Volume, by material and method

### NiPS (P213)
| source | value | notes |
|---|---|---|
| DFT-PBE | 14.26 Å³/atom | calculated |
| DFT-r2SCAN | 14.17 Å³/atom | calculated |
| lab | 14.16 Å³/atom | diffraction |

### C1b MnAuSb
| source | value | notes |
|---|---|---|
| DFT-r2SCAN | 22 Å³/atom | calculated |
| BEEF-vdW | 23.08 Å³/atom | calculated |
| SevenNet-l3i5 (machine-learned potential) | 22.48 Å³/atom | calculated |
| DFT-PBEsol | 21.22 Å³/atom | calculated |
| DFT-PBE | 22.27 Å³/atom | calculated |
| lab | 21.58 Å³/atom | diffraction |

### TmTe (Fm-3m)
| source | value | notes |
|---|---|---|
| r2SCAN+rVV10 | 27.32 Å³/atom | calculated |
| DFT-r2SCAN | 27.75 Å³/atom | calculated |
| lab | 27.67 Å³/atom | diffraction |
| lab | 27.57 Å³/atom | diffraction |
| lab | 31.95 Å³/atom | diffraction |

### fluorite SrF2 (Fm-3m)
| source | value | notes |
|---|---|---|
| DFT-PBE | 16.79 Å³/atom | calculated |
| DFT (LDA) | 15.19 Å³/atom | calculated |
| PET-MAD-S 1.6 (machine-learned potential) | 16.22 Å³/atom | calculated |
| lab | 15.54 Å³/atom | diffraction |
| lab | 16.26 Å³/atom | diffraction |

### C6H6Cl2N4O2 (P-1)
| source | value | notes |
|---|---|---|
| r2SCAN+rVV10 | 11.39 Å³/atom | calculated |
| lab | 11.90 Å³/atom | 150 K, diffraction |

### NbI5 (P-1)
| source | value | notes |
|---|---|---|
| DFT-PBE | 46.54 Å³/atom | calculated |
| DFT-PBEsol | 37.21 Å³/atom | calculated |
| DFT-HSE06 | 45.84 Å³/atom | calculated |
| PBE0 | 45.98 Å³/atom | calculated |
| DFT-r2SCAN | 41.84 Å³/atom | calculated |
| lab | 37.95 Å³/atom | diffraction |

### WRh3 (P63/mmc)
| source | value | notes |
|---|---|---|
| DFT-HSE06 | 13.82 Å³/atom | calculated |
| DFT-PBEsol | 13.86 Å³/atom | calculated |
| DFT (LDA) | 13.68 Å³/atom | calculated |
| DFT-r2SCAN | 14.04 Å³/atom | calculated |
| vdW-DF-cx | 14.03 Å³/atom | calculated |
| lab | 14.00 Å³/atom | diffraction |

### alpha-AgVO3
| source | value | notes |
|---|---|---|
| DFT-PBEsol | 14.31 Å³/atom | calculated |
| DFT-r2SCAN | 14.43 Å³/atom | calculated |
| MACE-MPA-0 (machine-learned potential) | 16.17 Å³/atom | calculated |
| r2SCAN+U | 14.45 Å³/atom | calculated |
| r2SCAN+rVV10 | 13.57 Å³/atom | calculated |
| lab | 14.08 Å³/atom | diffraction |